Q: What does r2SCAN+U give for BaFeBO4 (P63)?
A: The atomic volume is 13.4 A^3/atom.

Task: estimate the r2SCAN+rVV10 result for La2UC2 (P-3m1).
Answer: formation energy -0.23 eV per atom

Q: What does rev-vdW-DF2 give for rhombohedral Sb2Te3 (R-3m)?
A: The ρ_calc is 6.35 g/cc and the density of states at the Fermi level is 0.00 per eV per atom.
In the lab, it shows a density of 6.44 g/cm³ (298 K).

Task: estimate the r2SCAN+D4 result for ZrCl3 (C2/m).
Answer: magnetization M 0.00 μB per atom

Task: estimate the PBE result for TmIr3B2 (P6/mmm).
Answer: G-modulus 128.4 GPa and elastic modulus 329 GPa

Q: What does PBEsol+DMFT at 600 K, paramagnetic give for Mg4MnO5 (C2/m) (double counting: following, kelvin: 600)?
A: The DMFT band gap in the paramagnetic phase is 4.7 eV, the maximum single-axis long-lived local moment of the paramagnetic phase from DMFT is 4.8 Bohr magnetons and the largest single-axis instantaneous local moment from dynamical mean-field theory is 4.85 Bohr magnetons.

Q: What does r2SCAN give for BeMnO2 (Pna21)?
A: The calculated band gap is 2.46 eV.

Task: estimate the PBE result for BaZn2As2 (P-3m1).
Answer: atomic volume 24.6 A^3/atom
As measured, BaZn2As2 (Pnma) has a volume of 23.19 Å³/atom (diffraction).

Task: estimate the PBE0 result for SrPb3F8 (R-3m).
Answer: calculated smallest direct gap 6.78 eV, ρ_calc 6.91 g/cc and decomposition energy ΔEd (compound minus competing phases) 1 meV atom⁻¹

Task: estimate the PBE0 result for BaYb2F6 (P-62m).
Answer: calculated band gap 3.40 eV

Q: What does r2SCAN give for YZr3Si4 (Pmma)?
A: The magnetization M is 0.00 μB per atom.

Q: What does PBE give for FeCoPt2 (P4/mmm)?
A: The atomic volume is 13.8 A^3/atom.

Task: estimate the the learned potential PET-OMATPES, at its own relaxed structure and not DFT's result for Be2CrF7 (P-1).
Answer: V0 (MLIP-relaxed structure) 15.40 A^3/atom, MLIP formation energy (MLIP-relaxed structures) -3.326 eV per atom and formation energy with respect to competing phases, with relaxations and energies from the same ML interatomic potential 32 meV atom⁻¹

Task: estimate the PBE result for ilmenite-type LiAsO3 (R-3).
Answer: atomic volume 10.0 A^3/atom
Experimentally, it has a volume of 9.48 Å³/atom (diffraction).

Task: estimate the r2SCAN+rVV10 result for TlInS2-II (R-3m).
Answer: magnetization M 0.00 μB per atom

Q: What does r2SCAN give for Sc3NiCuSi (P21/m) (spin-unpolarized)?
A: The formation energy is -0.52 eV per atom.